Computed values

HSEsol gives Cd4SSe2Te (Pm) a theoretical VBM–CBM gap of 1.23 eV.

GW (G0W0 from PBE) gives aluminum nitride (No. 216) (under biaxial strain of +1% in the (111) plane) a theoretical VBM–CBM gap of 4.63 eV. As measured, unstrained AlN (zinc blende, F-43m) has a band gap of 5.34 eV (indirect).

r²SCAN gives TiV3O8 (P2/m) (at 10 GPa) a theoretical VBM–CBM gap of 0.00 eV.

GFN1-xTB (tight binding) predicts that WTiS2Se2 (P-6m2) (remark: doubtful: so small a gap may close between the k-points) has a theoretical VBM–CBM gap of 0.02 eV.

mBJ predicts that La₂ScAlO₆ (No. 123) has a theoretical VBM–CBM gap of 3.43 eV.

MS2 gives alpha-pentatantalum trisilicide (No. 140) a theoretical VBM–CBM gap of 0.00 eV. When it is measured, the band gap is 0 eV (metallic, no gap).

HSEsol predicts that Na4SbTaAs4 (I222) has a theoretical VBM–CBM gap of 1.71 eV.

HSE06@PBE gives MgAl₂HfO₆ (No. 123) a theoretical VBM–CBM gap of 3.82 eV.

PBEsol predicts that ordered Ta₀.₂₅Nb₀.₇₅N (No. 12) (P = 5 GPa) has a theoretical VBM–CBM gap of 0.00 eV.

HSE06@PBE predicts that 1T-hafnium disulfide (-1% uniaxial strain parallel to [112̄0]) has a theoretical VBM–CBM gap of 1.68 eV. In experiments on unstrained HfS2 (1T layered, P-3m1), the band gap is 2.0 eV.

B3LYP predicts that marcasite-type ruthenium diarsenide has a theoretical VBM–CBM gap of 1.44 eV. In the lab, it shows an optical gap of 0.8 eV (powder, 295 K, approximate, diffuse reflectance).

LDA gives Ru₇Ir₃ (No. 187) a theoretical VBM–CBM gap of 0.00 eV.

GW (G0W0 from PBE) predicts that PbCdSe₂ (No. 156) has a theoretical VBM–CBM gap of 1.46 eV.

LDA gives TiGaSb (Fdd2) (+2.4% biaxial strain in the (010) plane, other dimensions held) a theoretical VBM–CBM gap of 0.00 eV.

LAK predicts that Y₃ScIn₂N₆ (No. 47) has a theoretical VBM–CBM gap of 1.09 eV.

PBE gives zirconium silicate (No. 166) (P = 8 GPa) a theoretical VBM–CBM gap of 3.59 eV. Measurements on ZrSiO4 (body-centred tetragonal, I41/amd) at ambient pressure find a band gap of 6.5 eV (approximate).

HSE06@PBE predicts that Y3AlN4 (P3m1) has a theoretical VBM–CBM gap of 2.65 eV.

PBEsol gives SnSi₂O₆ (No. 5) a theoretical VBM–CBM gap of 3.32 eV.

r2SCAN+SOC gives ThSi2 (P6/mmm) a theoretical VBM–CBM gap of 0.00 eV. In experiments on ThSi2 (P6/mmm), the band gap is 0 eV (β, a metal, no gap).

HSE06@PBE predicts that La₂LuAlO₆ (No. 123) has a theoretical VBM–CBM gap of 4.08 eV.

HSE06@PBE predicts that Y₃In₅N₈ (No. 35) has a theoretical VBM–CBM gap of 2.06 eV.

LDA gives ordered Hf₀.₄Zr₀.₂Ti₀.₄N (No. 44) a theoretical VBM–CBM gap of 0.00 eV.

r²SCAN predicts that Ni₃Cu₃Sn₂ (No. 25) (under biaxial strain of +2% in the (100) plane) has a theoretical VBM–CBM gap of 0.00 eV.

r²SCAN predicts that L12 LaPb3 (Pm-3m) (+2% biaxial strain in the (001) plane, other dimensions held) has a theoretical VBM–CBM gap of 0.00 eV. Measurements on unstrained LaPb3 (Cu3Au type, Pm-3m) find a band gap of 0 eV (a metal, no gap).